Formula, Symmetry, Case, Method, Remark, Result, experiment
O-phase Ti2NbAl, -, "(001)-oriented surface, slab: large", r2SCAN, -, DFT-r2SCAN adsorption energy of atomic fluorine -2.86 eV, -
GdVO4, I41/amd, -, HSE06, -, calculated Eg^dir 4.62 eV; mass per unit volume 5.48 g cm⁻³; decomposition energy ΔEd (compound minus competing phases) -209 meV/atom, "density 5.48 g/cm³ (zircon, single crystal)"
BaZrTe3, Pnma, (101)-oriented surface, r2SCAN+rVV10, -, electron affinity at the semilocal level 4.51 eV; VBM depth below vacuum (semi-local functional) 4.67 eV, -
Ti8GeSi7, P-1, interstitial B, r2SCAN, -, binding energy of a single interstitial B atom -1.24 eV; volume occupied by a single inserted B atom 6.9 Å³; ΔM_tot of the cell on adding one B atom 0.00 Bohr magnetons, -
ordered Mg0.25Zn0.75Te, I-42m, -, an optimally tuned hybrid with spin-orbit coupling, -, calculated energy gap 2.66 eV, "Mg0.25Zn0.75Te (alloy, F-43m): band gap 2.4 eV (UV-vis-NIR transmittance)"
ilmenite-type ZnGeO3, -, Na_i defect, a hydrogen-like model (on r2SCAN's band mass), a hydrogen-like estimate, donor CTL below the CB minimum 0.02 eV; ionisation energy of the defect's deepest level with respect to the closer band edge 0.02 eV, -
Ga4GeSb2Se, I-42m, -, r2SCAN+rVV10, -, volume 26.0 Å³/atom, -
Ca5V3O12, Pnma, -, r2SCAN, the magnetic order is undecided, net magnetization 0.05 μB per atom, -
clinopyroxene CaCoGe2O6, -, -, HSE06, -, volume 12.1 Å³/atom, -
zircon-type NdVO4, -, -, HSE06, 4f levels left out, calculated Eg^dir 4.52 eV; calculated band-gap energy (incl. SOC) 4.52 eV, "optical gap 3.72 eV (zircon, single crystal, 298 K, direct, from Urbach-edge fit, optical absorption), optical gap 3.72 eV (zircon, single crystal, 298 K, direct, optical absorption)"
TiTeS, P3m1, -, r2SCAN+rVV10, -, net magnetization 0.00 μB per atom, -
HgSn3SbP, P21/m, -, r2SCAN+rVV10, -, mass per unit volume 7.26 g cm⁻³; decomposition energy ΔEd (compound minus competing phases) 83 meV/atom; E_coh 2.86 eV/atom; electronic density of states at the Fermi level N(EF) 0.30 per eV per atom, -